DFT-PBE run on Ru3ThB2 (space group P6/mmm, hexagonal) finished: density = 11.30 g/cc, energy relative to competing phases = -5 meV/atom, energy of cohesion = 7.01 eV atom⁻¹, density of states at the Fermi level = 0.81 per eV per atom
r2SCANh run on NbAg3Te4 (space group P-43m, cubic) finished: computed band gap = 1.73 eV
DFT-PBE run on Pt2RbGe2 (space group I4/mmm, tetragonal), (001)-oriented surface finished: WF = 1.12 eV
r2SCAN+rVV10 run on GaZn2Se3I (space group P1, triclinic) finished: density = 5.24 g/cc, energy relative to competing phases = 32 meV/atom, energy of cohesion = 3.01 eV atom⁻¹
VASP (PBEsol with hybrid band edges) run on 450 °C-grown Ge with 10^17.2/cm³ Ga doping and 10^19/cm³ Sb co-doping finished: log₁₀(p/cm⁻³) = 7.978, log₁₀(solubility/cm⁻³) = 20.22
RPBE run on NiCuSb2 (space group Pnnm), (010) surface finished: E_ad of C using RPBE = 4.19 eV, E_ads of CH3 (RPBE) = 1.09 eV, relative adsorption energy E_ad(C) − E_ad(CH3) at the RPBE level = 3.09 eV
r2SCAN+rVV10 run on Rb3Cu3As2 (space group I-43m) finished: magnetization M = 0.00 Bohr magnetons per atom
rev-vdW-DF2 run on Ac2TlI2 (space group P-3m1, trigonal) finished: atomic volume = 42.6 Å3/atom
DFT (r2SCAN) run on zircon-type samarium vanadate finished: formation enthalpy = -3.29 eV atom⁻¹
hybrid DFT (HSE06) run on Sn2Tl2S5 (space group C2/c, monoclinic) finished: computed min. direct gap = 2.20 eV; vs expt.: band gap 1.17 eV
DFT (r2SCAN) run on La2KH2S2 (space group R-3m, rhombohedral), (10-17)-oriented surface finished: surface energy = 0.56 J m⁻²
r2SCAN+U ΔSCF, scaled to measurement run on Ba4NaB3N6 (space group Im-3m, cubic) finished: estimated position of the lowest-energy 4f–5d absorption of divalent europium = 2.34 eV
DFT (r2SCAN) run on AlMgLi3Te4 (space group Pnma, orthorhombic) finished: density = 3.90 g/cc, energy relative to competing phases = 33 meV/atom, energy of cohesion = 3.11 eV atom⁻¹
DFT (r2SCAN) run on Pt5Si2 (space group C2/c, monoclinic) finished: formation enthalpy = -0.55 eV atom⁻¹
HSE06+D3 run on magnesium gallium selenide (space group R-3m, rhombohedral) finished: computed min. direct gap = 1.37 eV, density = 4.92 g/cc, energy relative to competing phases = 9 meV/atom; vs expt.: band gap 2.2 eV (290 K, optical absorption)
DFT (r2SCAN) run on RhLaSb (space group F-43m, cubic) (remark: the magnetic order is undecided) finished: maximum local magnetic moment = 0.25 μ_B, J_s = 0.08 T, modulus of the electron spin polarization P(E_F) = 37 %, FM stabilisation energy against the most favourable competing order = 3 meV per magnetic atom
DFT (r2SCAN) run on rubidium fluosilicate (space group P-3m1, trigonal) finished: density = 3.87 g/cc, energy relative to competing phases = 7 meV/atom, energy of cohesion = 4.68 eV atom⁻¹; vs expt.: Rb2SiF6 (Fm-3m): density 3.3383 g/cm³ (293 K)
DFT (r2SCAN) run on YOsSi (space group P4/nmm), (001) surface finished: surface energy = 0.78 J m⁻²
DFT (r2SCAN) run on Ni2HfSi2 (space group I4/mmm, tetragonal) finished: density = 8.77 g/cc, energy relative to competing phases = -7 meV/atom, energy of cohesion = 5.78 eV atom⁻¹, density of states at the Fermi level = 0.47 per eV per atom
DFT (r2SCAN) run on anhydrous zinc sulfate (space group Cmcm, orthorhombic) finished: atomic volume = 11.1 Å3/atom; vs expt.: ZnSO4 (Pnma): volume 11.48 Å³/atom (diffraction)
DFT (r2SCAN) run on FePrSi2 (space group P2_1/m, monoclinic), (010)-oriented surface finished: surface energy = 1.22 J m⁻²
DFT (r2SCAN) run on AlIr6Co (space group Fm-3m, cubic) finished: formation enthalpy = -0.17 eV atom⁻¹
BEEF-vdW run on Zr3Mg2 (space group P-3m1, trigonal) finished: atomic volume = 23.4 Å3/atom
DFT (r2SCAN) run on BeB2O4 (space group I-42d, tetragonal) finished: atomic volume = 6.5 Å3/atom
RPBE run on SnInPt2La2Ge2 (space group Immm, orthorhombic), (001)-oriented surface (remark: on (001), next to La and Sn) finished: RPBE activation energy for H2 dissociation from the gas phase = 0.30 eV, H2 dissociation TS energy (RPBE) = 0.30 eV, dissociative chemisorption energy of H2 with fragments on neighbouring sites at the RPBE level = 0.25 eV
DFT (r2SCAN) run on Mg3Na2K2H10 (space group I4/mmm, tetragonal) finished: computed min. direct gap = 4.59 eV
r2SCAN (on a learned potential's structures, which DFT didn't relax again where its forces were small, with any size correction from that potential's own relaxations) run on rhombohedral YOF (space group R-3m), ion: Cu, by: interstitial, directions: 1 finished: diffusion barrier for interstitial Cu = 2.07 eV
Our DFT code (r2SCAN) run on gallium-doped Si–45% Ge alloy grown at 600 °C with a dopant concentration of 10^20.22 cm⁻³ finished: log₁₀(p/cm⁻³) = 20.22, log₁₀(solubility/cm⁻³) = 20.27, dopant supersaturation = -0.0250 eV
DFT (r2SCAN) run on Pt2BaB2C (space group I4/mmm, tetragonal), (112)-oriented surface finished: surface energy = 0.66 J m⁻²
the study of a defect (r2SCAN, against HSE06's band edges) run on BaZnO2 (space group P3121), O vacancy finished: defect formation enthalpy at mid-gap E_F under the growth conditions most favourable to the defect = 0.90 eV
DFT (r2SCAN) run on Fe2ErB2 (space group I4/mmm, tetragonal) finished: formation enthalpy = -0.39 eV atom⁻¹
DFT (r2SCAN) run on ZnPt5P (space group P4/mmm, tetragonal), (001)-oriented surface finished: WF = 5.43 eV